PET-OMat-S (machine-learned potential) predicts that MnS (I-4m2) (+1% biaxial strain in the (001) plane) has a volume of 22.7 Å3/atom. Measurements on unstrained MnS (F-43m) find a volume of 21.95 Å³/atom (diffraction). PBE predicts that PbNiSn (I41/acd) has a volume of 21.7 Å3/atom. CHGNet 0.3.0 (machine-learned potential) predicts that KSrCO3F (P-6m2) (+1.5% uniaxial strain along [0001]) has a volume of 16.8 Å3/atom. Experiment gives unstrained KSrCO3F (P-6m2) a volume of 16.07 Å³/atom (293 K, diffraction). PET-MAD-S 1.6 (machine-learned potential) predicts that GeBiGaSe4 (I-4m2) has a volume of 25.7 Å3/atom.